DFT results

formula & symmetry & case & theory & remark & result & expt. \\
\hline
Ga3AlN4 & Cm & - & vdW-DF & - & calculated E$_g$ 2.7 eV & Al0.25Ga0.75N (alloy): optical gap 4.2 eV (film, nanostructure, 10 K, approximate absorption edge, waveguide layer in GaN quantum dot heterostructure, photoluminescence excitation) \\
Zn$_2$CdMg$_3$O$_6$ & P3m1, no. 156 & - & PBE+D3(BJ) & - & calculated E$_g$ (direct) 0.628 eV & - \\
NaFeO$_2$ (sodium ferrite) & C2/m, no. 12 & - & PBE & doubtful: it includes the strain energy of another functional's geometry & formation energy per atom -1.4 eV atom⁻¹ & Na2Fe2O4 (phase not stated): formation enthalpy -1330.5 kJ/mol, or -1.7237 eV/atom (298 K) \\
RbLaS2 & R-3m & +2% equibiaxial strain in (0001), other strain components zero & PET-OMat-S (machine-learned potential) & without LO-TO splitting & maximum zone-center phonon frequency (no LO-TO splitting) 224 cm^-1 & - \\
LaFeO$_3$ (lanthanum orthoferrite) & Pm$\bar{3}$m, no. 221 & in the unit cell of LaAlO$_3$ & r²SCAN & - & DOS within ~0.2 eV of E$_F$ 0.341 states/eV per atom; spin polarization near the Fermi level -45.50 %; largest atomic spin magnetic moment 3.162 μ_B & unstrained LaFeO3 (Pnma): ordered moment 3.77 μB (powder, for Fe, time-of-flight neutron diffraction) \\
fluorite cadmium(II) fluoride & Fm$\bar{3}$m, no. 225 & - & vdW-DF-C09 & - & hole effective mass (harmonic mean over directions) 2.708 m₀ & - \\
BaK$_2$GeO$_4$ & I$\bar{4}$, no. 82 & pressurized to 6 GPa & PBEsol & - & volume per atom 17 Å3/atom & - \\
InAlO3 & R32 & - & MACE-MPA-0 (machine-learned potential) & - & volume per atom 11 Å3/atom & - \\
cubic zinc(II) sulfide & - & - & r²SCAN+D3(BJ) & - & calculated E$_g$ (direct) 2.793 eV & band gap 3.6 eV (sphalerite) \\
ordered Cd$_{0.5}$Hg$_{0.5}$S$_{0.25}$Se$_{0.25}$Te$_{0.5}$ & Pmm2, no. 25 & - & SCAN & doubtful: it includes the strain energy of another functional's geometry & formation energy per atom -0.4 eV atom⁻¹ & - \\
cubic LaAlO3 & Pm-3m & - & PBE+D4 & doubtful & hole effective mass (harmonic mean over directions) 0.910 m₀ & - \\
SnCSi$_6$ & R3m, no. 160 & - & PET-OMAD-S (machine-learned potential) & - & G$_H$ 50.62 GPa; Young's modulus (Voigt–Reuss–Hill average) 128.9 GPa; c$_{11}$ 177.4 GPa; c$_{12}$ 66.20 GPa; c$_{13}$ 51.50 GPa; c$_{33}$ 164.2 GPa & - \\
ordered Sr$_3$Sn$_{0.5}$Ge$_{0.5}$O & Pmma, no. 51 & 67% unlike-species pairs, Pmma ordering & PBEsol & - & energy relative to the ordered Imm2 structure -0.353 meV atom⁻¹ & - \\
Ta2Nb3As5 & C2/m & - & LDA & doubtful: it includes the strain energy of another functional's geometry & formation energy per atom -0.2 eV atom⁻¹ & - \\
Pb2ZrNbO6 & Fm-3m & +2.25% shear strain between [110] and [001] & PBE & - & DOS within ~0.2 eV of E$_F$ 0.370 states/eV per atom; strain-induced change in total energy 0.039 meV atom⁻¹; shear stress τ 0.447 GPa & - \\
SnSi$_5$C$_6$ & P3m1, no. 156 & (10$\bar{1}$0)-plane biaxial strain: -3.6% & PBEsol & - & strain-induced change in total energy 47.73 meV atom⁻¹; half-trace of the in-plane stress tensor (compression negative) -19.73 GPa & - \\
wurtzite Si$_{0.5}$Ge$_{0.5}$ & - & - & MS2 & - & formation energy per atom 0.1 eV atom⁻¹ & - \\
Be$_2$KBO$_3$F$_2$ & R32, no. 155 & pressurized to 10 GPa & PBEsol & without LO-TO splitting & maximum zone-center phonon frequency (no LO-TO splitting) 1304 cm^-1 & - \\
NiCo$_4$Si$_{10}$ & C2/m, no. 12 & -3.6% axial strain in the [010] direction & PBEsol & - & DOS within ~0.4 eV of E$_F$ 0.287 states/eV per atom & - \\
ordered CuIn$_{0.5}$Al$_{0.5}$O$_2$ & P2/m, no. 10 & (001)-plane biaxial strain: -1.6% & MACE-MPA-0 (machine-learned potential) & - & volume per atom 12 Å3/atom & - \\
TiNiAl & Amm2 & - & LDA & - & maximum first-shell Ni–neighbour separation r$_{max}$ 2.807 Å & - \\
SnPtS4 & - & sheet, -1% biaxial strain in its plane & PBE & - & E$_{vac}$ − E$_{VBM}$ 6.0 eV & - \\
WMoSTe3 & Pmc21 & +2% biaxial strain in the (001) plane & rev-vdW-DF2 & - & volume per atom 24 Å3/atom & - \\
GeSi$_2$O$_6$ & C222, no. 21 & - & PET-MAD-S 1.6 (machine-learned potential) & - & volume per atom 15 Å3/atom & - \\
InNaClI & R3m, no. 160 & pressurized to 2 GPa & r²SCANh & - & calculated E$_g$ 2.9 eV & - \\
orthorhombic Cu$_3$AsS$_4$ & - & (001)-plane biaxial strain: -1.5% & vdW-DF2 & - & calculated E$_g$ 0.0 eV & unstrained Cu3AsS4 (Pmn21): band gap 1.24 eV \\
Pb$_3$Mg$_2$Se$_5$ & I4/mmm, no. 139 & - & optB88-vdW & - & conduction-band effective mass 0.20 m₀ & - \\
PtSSe & - & sheet & MACE-MPA-0 (machine-learned potential) & - & in-plane ⟨Y$_{2D}$⟩ 49.71 N/m & - \\
Rb2TaNbO6 & P4/mmm & - & PBEsol & - & ρ$_{calc}$ 6.876 g/cm³; mean nearest-neighbour distance 2.179 Å; length of lattice vector a 4.027 Å; c 8.054 Å; average nearest-neighbor distance at the 12-coordinate Rb site 2.847 Å & - \\
Nb$_3$Al$_3$C$_4$ & P3m1, no. 156 & - & PBEsol & - & volume per atom 12 Å3/atom & - \\
Ru2FeBi & Fm-3m & - & r²SCAN & without LO-TO splitting & maximum zone-center phonon frequency (no LO-TO splitting) 178 cm^-1 & - \\
ZrSe2 & - & sheet & HSE06 & - & electron affinity 4.9 eV & - \\